{"compound": "Fe5CoPd2Ni2", "space_group": "P4/mmm, tetragonal", "system": "biaxially strained by -2% in the (001) plane", "method": "HSE", "remark": "doubtful: the cell isn't fully relaxed", "volume [Å³/atom]": 12.8}
{"compound": "Gd2S3-type Y2O3", "space_group": "Pnma", "method": "HSE", "volume [Å³/atom]": 12.7, "measured": "Y2O3 (Ia-3): volume = 14.89 Å³/atom (diffraction)"}